Calculated properties

Compound, Space group, Theory, Atomic volume [Å³ per atom], expt.
monoclinic Ba1 La1 N3 Sn2, C2/m, r2SCAN, 21.1, -
triclinic Cr1 F4 Zn1, P-1, r2SCAN+U, 12.3, -
cubic Mg3 O4 V1, Pm-3m, r2SCAN+U, 9.6, -
monoclinic Ba1 S6 Sb2 Sn1, P21/c, r2SCAN, 26.3, -
ThFe2SnC, Cmcm, r2SCAN, 17.2, -
tetragonal Be3 Co4 Rh5, P4/mmm, r2SCAN, 11.4, -
hexagonal In1 O3 Ru1, P6322, r2SCAN, 12.0, -
hexagonal Ca1 Cu1 O2, P6122, r2SCAN+U, 13.4, -
hexagonal Sn1 Y3, P63/mmc, r2SCAN, 28.7, -
monoclinic diiron trioxide, C2/c, r2SCAN+U, 10.9, "volume 10.07 Å³/atom (293 K, diffraction)"
monoclinic Fe22 O40 Zn7, Cm, r2SCAN+U, 10.9, -
orthorhombic Au1 Cu2 Ge1, Pmma, r2SCAN, 15.5, -
monoclinic molybdenum oxide dichloride, C2/m, r2SCAN+rVV10, 18.9, -
tetragonal Cd3 P2 S2 Sn1, P-4m2, r2SCAN+rVV10, 25.1, -
orthorhombic Eu1 O4 Pr1 Ti1, Pccn, r2SCAN+U, 13.8, -
AlGe3N5, C2/m, r2SCAN, 12.8, -
orthorhombic In3 S4 Sb1, Pmn21, r2SCAN+rVV10, 25.5, -
orthorhombic Co1 Si2 Y4, Pnma, r2SCAN, 24.0, -
cubic C1 Cr3 Zn3, Fd-3m, r2SCAN, 12.1, -
monoclinic Sc2 Se5 Sn1, C2/m, r2SCAN+rVV10, 25.5, -
KNa2ScAl2V8Si14O46, P1, r2SCAN+U+rVV10, 17.2, -
orthorhombic Ca1 Mo1 Sr1 Te4, Cmme, r2SCAN, 31.7, -
monoclinic Fe4 Nb5 Pd1, C2/m, PBEsol, 14.3, -
rock salt calcium monoselenide, Fm-3m, r2SCAN, 26.1, -